Simulation summary

## WMoGeSi3 (Amm2)
PET-OMat-S (machine-learned potential) results
bulk modulus: 196 GPa

## magnesium zinc telluride MgZn5Te6 (R3)
SevenNet-0 (machine-learned potential) results
bulk modulus: 41 GPa

## Ba2SrSn3O9 (P-3m1)
SevenNet-l3i5 (machine-learned potential) results
bulk modulus: 140 GPa

## In5P4Sb (Imm2)
PET-MAD-S 1.6 (machine-learned potential) results
bulk modulus: 59 GPa

## lanthanum aluminum oxide La3AlO6 (Pm)
SevenNet-l3i5 (machine-learned potential) results
bulk modulus: 125 GPa

## lithium antimonide Li3Sb (Fm-3m)
SevenNet-0 (machine-learned potential) results
bulk modulus: 39 GPa

## 6H-GeC (P63mc), started as P63mc (form 1)
GFN1-xTB (tight binding) results
bulk modulus: 160 GPa

## fcc Fe (Fm-3m)
MACE-MPA-0 (machine-learned potential) results
remark: not the ground state
bulk modulus: 63 GPa
experimental value: bulk modulus 127 GPa (fcc, zero-pressure value from linear pressure fit, synchrotron X-ray diffraction)

## Sb3Ga3P2As4 (Cm)
PET-OMat-S (machine-learned potential) results
bulk modulus: 47 GPa

## PbSe (Pm-3m)
vdW-DF-cx results
bulk modulus: 56 GPa
experimental value: PbSe (Fm-3m): bulk modulus 54.1 GPa

## lead iron zirconium oxide PbFe2ZrO6 (R3)
CHGNet 0.3.0 (machine-learned potential) results
bulk modulus: 109 GPa

## cadmium mercury telluride CdHgTe2 (P-4m2)
RPBE results
bulk modulus: 27 GPa